DFT results

formula & symmetry & theory & remark & result & experimental value \\
\hline
Zn2FeCaH8 & P-3, no. 147 & r2SCAN & - & electron mass (in the ab plane) 1.2 m_e; electron mass (along c) 0.54 m_e & - \\
CuS2 (copper disulfide) & C2/m, no. 12 & r2SCAN & - & elastic constant (C11) 92.8 GPa; elastic constant (C12) 57.5 GPa; elastic constant (C13) 71.7 GPa; elastic constant (C22) 120 GPa; elastic constant (C23) 53.1 GPa; elastic constant (C33) 170 GPa & - \\
C8H16O4 & I4 & r2SCAN+rVV10 & - & mean electron mass 2.00 m_e & - \\
Hg4SiSe6 & Cc, no. 9 & r2SCAN+rVV10 & - & electron density of states mass 0.088 m_e; effective density of conduction states at 300 K 6.5e+17 per cm³; distance to the next conduction band 1.34 eV; hole mass 0.92 m_e; hole density of states mass 1.3 m_e; effective density of valence states at 300 K 3.6e+19 per cm³ & - \\
V2MnMgO6 & C2/c, no. 15 & r2SCAN+U & - & nearest neighbours (V–O) 1.72 Å; nearest neighbours (Mg–O) 2.05 Å; nearest neighbours (Mn–O) 2.10 Å & - \\
HgCuGeF6 & C2, no. 5 & HSE06 & - & calculated band gap 0.00 eV & - \\
In2ZnSe2S2 & C2, no. 5 & r2SCAN+rVV10 & - & distance to the next valence band 0.10 eV & - \\
Mo2Pd3Pt2 & C2/m & r2SCAN & - & states at the Fermi level per eV per atom of its element (Mo 4d) 1.01; states at the Fermi level per eV per atom of its element (Pd 4d) 0.43; states at the Fermi level per eV per atom of its element (Pt 5d) 0.49 & - \\
Ga5ZnY & P4/mmm, no. 123 & r2SCAN & - & electrons per atom (filled shells, Ga 4p) 2.1; band centre from the Fermi level (filled shells, Ga 4p) -3.68 eV & - \\
MnNbSe4 & C2/m & r2SCAN+rVV10 & - & energy of formation -0.79 eV/atom & - \\
GaPdMgBa & R3m, no. 160 & r2SCAN & - & daylight through a 10 nm film 58 %; width of hyperbolic range 0.00 eV; mean interband ε2 from 800 to 2500 nm 27 & - \\
AgGaO5Se & C2/c, no. 15 & r2SCAN & - & mean electron mass 0.35 m_e & - \\
Zn2Nd & Imma, no. 74 & r2SCAN & - & reflectance (450 nm) 47 %; reflectance (550 nm) 53 %; reflectance (633 nm) 57 %; reflectance (650 nm) 57 % & - \\
Ag3PS4 (silver tetrathiophosphate) & Pmn21, no. 31 & HSE06 & - & calculated band gap 2.25 eV & optical gap = 2.43 eV (at room temperature, by diffuse reflectance) \\
PuLaK2S4 & P2/m, no. 10 & r2SCAN+rVV10 & - & energy of formation -2.08 eV/atom & - \\
In3Zn2Sc3 & P-62m, no. 189 & r2SCAN & - & field gradient Vzz (Sc) 2.10 ×10²¹ V/m²; field gradient's asymmetry (Sc) 0.33; quadrupole coupling size (Sc) 11.2 MHz; highest NQR line (Sc) 2.37 MHz; field gradient Vzz (Zn) -1.72 ×10²¹ V/m²; field gradient's asymmetry (Zn) 0.00 & - \\
In2Pt3PdTe6 & P-3m1, no. 164 & r2SCAN+rVV10 & - & resistivity times mean free path along worst axis 40.3 ×10⁻¹⁶ Ω m² & - \\
EuZn5 & P6/mmm & r2SCAN & - & reflectance (450 nm) 62 %; reflectance (550 nm) 57 %; reflectance (633 nm) 58 %; reflectance (650 nm) 58 % & - \\
Zn3Ti3C & Fd-3m, no. 227 & r2SCAN & - & plasma frequency 1.89 eV; rms Fermi velocity 1.93 ×10⁵ m/s; resistivity times mean free path 28.7 ×10⁻¹⁶ Ω m²; spin polarisation of current 34 % & - \\
Rh2VMg & P4/mmm, no. 123 & r2SCAN & - & largest spin moment within a sphere 1.02 μB & - \\
C2H14N2Nd2O16S4 & P21/c & r2SCAN+rVV10 & 4f levels left out & energy above hull 68 meV/atom; density 3.02 g/cm³ & - \\
GaCuTeSe & Cc, no. 9 & r2SCAN+rVV10 & - & field gradient Vzz (Cu) 1.10 ×10²¹ V/m²; field gradient's asymmetry (Cu) 0.69; quadrupole coupling size (Cu) 5.83 MHz; highest NQR line (Cu) 3.14 MHz; field gradient Vzz (Ga) -0.39 ×10²¹ V/m²; field gradient's asymmetry (Ga) 0.57 & - \\
RbAuBr6 & P-1 & r2SCAN+rVV10 & - & calculated least direct gap 1.51 eV; calculated band gap with spin-orbit coupling 1.29 eV & - \\
C6H12N2O8S3Zn & P21, no. 4 & HSE06 & - & calculated band gap 4.11 eV & - \\